Calculated properties

[vdW-DF-cx] RuNiAl2 [P4/mmm], (110) slab, d_slab = 6.4 Å: calculated energy gap = 0.00 eV
[GGA-PBEsol] BaPb3 [R-3m], (0001) slab, d_slab = 5.7 Å: ⟨d_NN⟩ = 3.302 Å, z_max − z_min of the slab's atomic positions = 3.581 Å, shortest interatomic distance = 3.180 Å
[PET-OMAD-S+D3(BJ) (machine-learned potential)] BiSbTe3 [R3m], sheet, 2 layers: cleaving energy = 0.77 J m⁻²
[GGA-PBE] Sn2GeSi5 [Pm], neutral native Si interstitial (Si_i), pure-element reservoirs, 32-atom supercell (remark: doubtful: it includes the strain energy of another functional's geometry): formation enthalpy = 2.88 eV
[MACE-MPA-0 (machine-learned potential)] cadmium oxide [Fm-3m], (001) slab, d_slab = 11.6 Å: E_surf = 0.52 J m⁻²; vs lab value: CdO (Fm-3m): mean surface energy = 0.5 J/m² (rough surface enthalpy from heat of dissolution of powder, heat of solution calorimetry)
[GGA-PBEsol] ScAl2P3 [P-6m2], (11-20) slab, d_slab = 3.6 Å: IP = 4.96 eV
[WC] CaH2O2, F substituting for O in a sheet, 12.5% F: IP = 4.98 eV
[r²SCAN] HInO2 [Pmn2_1], (100) slab, d_slab = 9.9 Å: calculated lowest direct band-gap energy E_dir = 2.250 eV; vs lab value: HInO2 (Pmn21): optical gap = 3.7 eV (at an unstated temperature, by diffuse reflectance, on a powder)
[LDA] LaCoSi [P4/nmm], (100) slab, d_slab = 8.0 Å: work function φ = 3.24 eV; vs lab value: LaCoSi (P4/nmm): work function = 2.7 eV
[BLYP] perovskite-type rubidium niobate [Amm2], neutral Rb vacancy (VRb), cell size N_atoms = 30 (remark: doubtful): total spin magnetic moment of the cell = 0.229 Bohr magnetons, highest spin magnetic moment among all atomic sites = 0.022 Bohr magnetons
[optB88-vdW] hcp Pb [P63/mmc], (0001) surface, 14.6 Å film: E_surf = 0.48 J m⁻²; vs lab value: Pb (fcc, Fm-3m): mean surface energy = 0.6 J/m²
[PET-OMAD-S (machine-learned potential)] TiTaGe2Si2 [C2]: lowest optical phonon frequency at Γ (imaginary shown as negative) = 119.1 1/cm
[HSE06@PBE] SnSSe [P6_3mc], two-dimensional crystal, 1 monolayer: calculated energy gap = 1.59 eV; vs lab value: SnSSe (alloy, P-3m1): band gap = 1.59 eV (nanostructure, diffuse reflectance)
[PET-OMAD-S+D3(BJ) (machine-learned potential)] Mg6P3BrCl2 [R32]: mean atomic volume = 22.1 Å³ per atom
[GGA-PBE] YBiGa2O6 [R3]: ρ = 7.308 g/cm3, ⟨d_NN⟩ = 2.043 Å, length of lattice vector a = 5.519 Å, lattice parameter c = 13.78 Å, mean interatomic distance between bismuth and its 6 nearest neighbouring atoms = 2.397 Å, mean interatomic distance between yttrium and its 6 nearest neighbouring atoms = 2.325 Å
[GGA-PBE] silica [C2], N on the O site (NO) (site 5 of 5), 4.17% N substitution: total spin magnetic moment of the cell = 1 Bohr magnetons, highest spin magnetic moment among all atomic sites = 0.283 Bohr magnetons
[GGA-PBE] M-type LuTaO4 [C2/c], (010) surface, 16.3 Å film: conduction band minimum below the vacuum level = 3.66 eV
[r²SCAN] Pb6SeS5 [C2/m], (010) slab, d_slab = 12.8 Å: calculated lowest direct band-gap energy E_dir = 1.418 eV
[PET-OMat-S (machine-learned potential)] BaAu2 [P6/mmm]: heat of formation = -0.76 eV per atom
[optB86b-vdW] Zr3C2N [P6_322] (remark: doubtful: it includes the strain energy of another functional's geometry): heat of formation = -1.17 eV per atom
[GGA-PBEsol] MnCo6Pt [P4/mmm]: highest spin magnetic moment among all atomic sites = 1.451 Bohr magnetons
[GGA-PBE] cupric oxide [P4_2/mmc], (101) slab, d_slab = 10.3 Å: ⟨d_NN⟩ = 1.899 Å, z_max − z_min of the slab's atomic positions = 8.764 Å, shortest interatomic distance = 1.846 Å
[GGA-PBEsol] calcium carbide [I4/mmm], (001) slab, d_slab = 9.5 Å: IP = 6.07 eV
[PET-MAD-S 1.6 (machine-learned potential)] magnesium plumbide [P-3m1], (10-10) slab, d_slab = 8.8 Å: E_surf = 0.56 J m⁻²
[GGA-PBEsol] RuB2 [Pmmn], (100) surface, 8.5 Å film: E_surf = 2.90 J m⁻²
[EAM (force field)] Co2Ni2Cu [Immm]: bulk modulus B_0 = 167 GPa
[GGA-PBEsol] SnSb2S2Te2, neutral Sb vacancy (VSb) (next to 3 S and 3 Te) in a sheet, in-plane strain ε_xx = ε_yy = -0.5%, 28 atoms per cell (remark: doubtful): work function φ = 5.15 eV
[PBE+D3(BJ)] LaAlTe3 [I-4m2], (100) surface, 8.8 Å film (remark: doubtful: it includes the strain energy of another functional's geometry): E_surf = 0.47 J m⁻²
[PBEsol+SOC] tantalum tetratelluride [P4/mcc]: calculated energy gap = 0.00 eV; vs lab value: band gap = 0 eV (metallic, no gap)
[HSE06@PBE] orthorhombic stannous fluoride: calculated energy gap = 4.11 eV
[r²SCAN] Ru7B3 [P6_3mc], C on the B site (CB), 8.33% C substitution: length of lattice vector a = 7.464 Å, lattice parameter c = 4.711 Å, average distance from the dopant site to its 6 nearest neighbors = 2.114 Å, volume change per atom = -0.045 %
[GGA-PBEsol] Hf4Al3 [Cmmm], Ga on the Al site (GaAl), 1 out of 12: length of lattice vector a = 5.306 Å, b lattice parameter = 9.184 Å, lattice parameter c = 5.341 Å, average distance from the dopant site to its 12 nearest neighbors = 2.905 Å, volume change per atom = -0.370 %